Compound & Space group & System & measured & Theory & Result \\
\hline
CdZnS2 & Pmn21 & on the lattice of HgZnS2 & - & GGA-PBEsol & lowest optical phonon frequency at Γ (imaginary shown as negative) 49.27 cm-1 \\
monoclinic Cu2GeS3 & - & -0.75% biaxial strain in the (001) plane & - & PET-OMat-S (machine-learned potential) & lowest optical phonon frequency at Γ (imaginary shown as negative) 59.10 cm-1 \\
Ni2GeO4 & Fd-3m & at 4 GPa & - & PET-OMat-S (machine-learned potential) & lowest optical phonon frequency at Γ (imaginary shown as negative) 154.9 cm-1 \\
Cu2In & Cmcm & at 2 GPa & - & HSE06 & lowest optical phonon frequency at Γ (imaginary shown as negative) 85.96 cm-1 \\
RbMgTlF4 & I4mm & +1.2% biaxial strain in the (001) plane & - & GGA-PBEsol & lowest optical phonon frequency at Γ (imaginary shown as negative) 46.39 cm-1; ε_∞ (isotropic average) 2.757; directionally averaged long-wavelength refractive index 1.660; n_e − n_o -0.054 \\
Zn5STe4 & R3m & +3.38% shear strain between [11-20] and [0001] & - & Stillinger-Weber (force field) & lowest optical phonon frequency at Γ (imaginary shown as negative) 36.63 cm-1 \\
SrMgAu2Sn & I-4m2 & - & - & r²SCAN & lowest optical phonon frequency at Γ (imaginary shown as negative) 52.21 cm-1 \\
Be2HgSSe2 & Cmc21 & - & - & HSE06 & lowest optical phonon frequency at Γ (imaginary shown as negative) 44.38 cm-1 \\
BaHN & I4mm & - & - & GGA-PBEsol & lowest optical phonon frequency at Γ (imaginary shown as negative) 161.1 cm-1; ε_∞ (isotropic average) 5.145; directionally averaged long-wavelength refractive index 2.268 \\
KH4WNS4 & I-4 & - & - & PET-MAD-S 1.6+D3(BJ) (machine-learned potential) & lowest optical phonon frequency at Γ (imaginary shown as negative) 51.19 cm-1 \\
Ga4TeSeS2 & Cm & +2% biaxial strain in the (100) plane & - & r²SCAN+D3(BJ) & lowest optical phonon frequency at Γ (imaginary shown as negative) 60.33 cm-1 \\
CsNaH2 & R3m & - & - & MACE-MPA-0 (machine-learned potential) & lowest optical phonon frequency at Γ (imaginary shown as negative) 50.16 cm-1 \\
chalcopyrite-type ZnSnP2 & - & +0.8% uniaxial strain along [001] & - & PET-OMat-S (machine-learned potential) & lowest optical phonon frequency at Γ (imaginary shown as negative) 81.33 cm-1 \\
Ca2ZnNi2 & Immm & -0.8% biaxial strain in the (100) plane & - & SevenNet-l3i5 (machine-learned potential) & lowest optical phonon frequency at Γ (imaginary shown as negative) 102.3 cm-1 \\
Mg2CdHgTe4 & P3m1 & +2% biaxial strain in the (0001) plane, other dimensions held & - & GGA-PBEsol & lowest optical phonon frequency at Γ (imaginary shown as negative) 22.27 cm-1 \\
CsInRuH6 & P312 & - & - & GGA-PBEsol & lowest optical phonon frequency at Γ (imaginary shown as negative) 37.15 cm-1; ε_∞ (isotropic average) 4.747; directionally averaged long-wavelength refractive index 2.179; n_e − n_o -0.401 \\
MgCdSn2P2As2 & P1 & +3% uniaxial strain along [100], other dimensions held & - & GGA-PBEsol & lowest optical phonon frequency at Γ (imaginary shown as negative) 57.92 cm-1 \\
WPd2 & Immm & +3% biaxial strain in the (001) plane, other dimensions held & - & r²SCAN & lowest optical phonon frequency at Γ (imaginary shown as negative) 95.27 cm-1 \\
FeSi-type PdAl & - & +2% biaxial strain in the (001) plane, other dimensions held & - & r²SCAN & lowest optical phonon frequency at Γ (imaginary shown as negative) 117.0 cm-1 \\
PbCdSn2Sb4 & I-4 & +1.6% biaxial strain in the (001) plane & - & GGA-PBEsol & lowest optical phonon frequency at Γ (imaginary shown as negative) 18.62 cm-1 \\
LuTiNO2 & I212121 & - & - & MACE-MPA-0+D3(BJ) (machine-learned potential) & lowest optical phonon frequency at Γ (imaginary shown as negative) -61.92 cm-1 \\
BaSi2 & P6/mmm & -3% biaxial strain in the (11-20) plane & - & HSE06 & lowest optical phonon frequency at Γ (imaginary shown as negative) -70.98 cm-1 \\
stannite Cu2ZnSnS4 & - & -1.5% uniaxial strain along [100] & unstrained Cu2ZnSnS4 (I-42m): thermal conductivity = 3 W/(m K) (300 K, measured total conductivity of a poor electrical conductor) & GGA-PBEsol & lowest optical phonon frequency at Γ (imaginary shown as negative) 72.25 cm-1; κ_l,avg (300 K) 12.91 W/(m K); κ_L perpendicular to c at 300 K 13.50 W/(m K); lattice thermal conductivity parallel to c (300 K) 11.73 W/(m K); κ_l,avg (300 K, no isotope scattering) 13.19 W/(m K) \\
Hf5ZrO6 & P-6 & +3% shear strain between [1-100] and [0001] & - & r²SCAN & lowest optical phonon frequency at Γ (imaginary shown as negative) 129.2 cm-1 \\